Computed values

r2SCAN+rVV10 predicts that tetragonal AgI has a cell volume per atom of 31.1 Å³/atom. As measured, AgI (P6mm) has a volume of 34.45 Å³/atom (diffraction).

DFT (r2SCAN) predicts that Ca3Ag2Si4 in #55 has a theoretical band gap of 0.00 eV.

DFT (r2SCAN) predicts that TmMn6Sn6 in #191 has a formation enthalpy of -0.18 eV/atom.

hybrid DFT (HSE06) predicts that AcSiO2N in P21 has a theoretical minimum direct band gap of 4.68 eV.

DFT-PBE predicts that Co2TiGe in #225 (transition: Curie) has a magnetic disordering energy of 59 meV per spin, a local magnetic moment ratio m_disordered/m_ordered of 65 % and a pressure difference Δp (magnetically disordered minus ordered) of -1.0 GPa.

DFT (r2SCAN) predicts that CsLiNpSe2S in Cmcm has a modulus of rigidity of 18.7 GPa and a Young modulus of 46 GPa.

r2SCAN with spin-orbit coupling predicts that CsSnICl2 in #8 has a r²SCAN single-axis weight of the spin polarisation at the bottom of the conduction band of 85 % and a valley splitting Δv of the valence band edge at the r²SCAN level of 0.000 meV.

DFT (r2SCAN) predicts that SrNi2SiP3 in P42/mmc has a cell volume per atom of 17.5 Å³/atom.

DFT-PBE predicts that Ca2LaAl4B12 in #123 has a theoretical density of 3.09 g cm⁻³, an atomization energy per atom of 5.46 eV/atom and a N(EF) of 0.18 per eV per atom.

DFT (r2SCAN) predicts that Gd2Pd2Sn in P4/mbm has a bulk modulus B0 of 93 GPa.

r2SCAN+rVV10 predicts that Ba4Mo9S22 in #2 has a theoretical density of 4.71 g cm⁻³, an energy above the lowest-energy combination of other phases of 48 meV per atom and an atomization energy per atom of 5.01 eV/atom.

DFT (r2SCAN) predicts that Na3BiO4 in #12 has a theoretical band gap of 1.48 eV. Measurements on Na3BiO4 (monoclinic, P2/c) find a band gap of 2.61 eV (powder).

DFT-PBE gives CaLa2O4 in R-3m a cell volume per atom of 16.3 Å³/atom.

r2SCAN+rVV10 gives Mn2Ni2P2O in #139 a formation enthalpy of -0.88 eV/atom.

RPBE gives LiMnPO4·6H2O in R3 (compare: mixture) a V0 (RPBE) of 9.48 Å³/atom, a formation energy computed using the RPBE functional of -1.178 eV/atom and a RPBE max. site moment of 4.22 μ_B.

hybrid DFT (HSE06) predicts that Na2TiO3 in #15 has a formation enthalpy of -2.54 eV/atom. Measurements on Na2TiO3 (phase not stated) find a formation enthalpy of -380 kcal/mol (298 K).

r2SCAN+rVV10 predicts that CaGe2Cl4 in #164 has a cell volume per atom of 27.9 Å³/atom.

DFT (r2SCAN) predicts that Hf3Al4C6 in R-3m has a theoretical band gap of 0.00 eV.

r2SCAN+rVV10 predicts that Li4Rh2Cd3Sn in #160 has a theoretical density of 6.97 g cm⁻³, an energy above the lowest-energy combination of other phases of 78 meV per atom, an atomization energy per atom of 2.86 eV/atom and a N(EF) of 0.29 per eV per atom.

DFT (r2SCAN) gives K3RhO3 in #2 a total magnetic moment per atom of 0.00 μB/atom.

r2SCAN+rVV10 gives Hg3IBr5 in Cmc21 a cell volume per atom of 32.9 Å³/atom.

DFT (r2SCAN) gives TlMnS2 in #12 a largest site-resolved magnetic moment of 3.28 μ_B, a magnetisation μ0M of 0.00 T and an energy advantage of parallel spin alignment over the best alternative arrangement of -210.8 meV per magnetic atom.

DFT (r2SCAN) gives CaCdZn in Pnma a cell volume per atom of 23.4 Å³/atom.

DFT (r2SCAN) gives BeSiAsP in #9 a cell volume per atom of 17.8 Å³/atom.

DFT-PBEsol gives Mn5PtGa2O12 in #12 a formation enthalpy of -1.45 eV/atom.

r2SCAN+U+rVV10 predicts that Mn2Se2O7 in #5 has a formation enthalpy of -1.33 eV/atom.

hybrid DFT (HSE06) gives La6PtI10 in #2 a theoretical band gap of 0.60 eV.

DFT (r2SCAN) predicts that chalcopyrite AgGaS2 has a formation enthalpy of -0.63 eV/atom. Measurements on it find a formation enthalpy of -302.8 kJ/mol (298 K, EMF).

PBEsol+DMFT at 600 K, paramagnetic predicts that ZnGa4TcTe8 in #81 (double counting: following, kelvin: 600) has a DMFT band gap in the paramagnetic phase of 0.5 eV, a maximum persistent local moment μ_loc (one Cartesian component, paramagnetic DMFT) of 4.1 μ_B and a largest single-axis instantaneous local moment from dynamical mean-field theory of 4.24 μ_B.

DFT-PBE gives CoNi3Be4 in #229 a theoretical density of 6.39 g cm⁻³, an atomization energy per atom of 4.74 eV/atom and a N(EF) of 0.18 per eV per atom.

DFT (r2SCAN) predicts that Sr3EuO4 in C2/m has a total magnetic moment per atom of 0.88 μB/atom.

DFT (r2SCAN) gives Ba3Si4B4O17 in #2 a formation enthalpy of -3.02 eV/atom.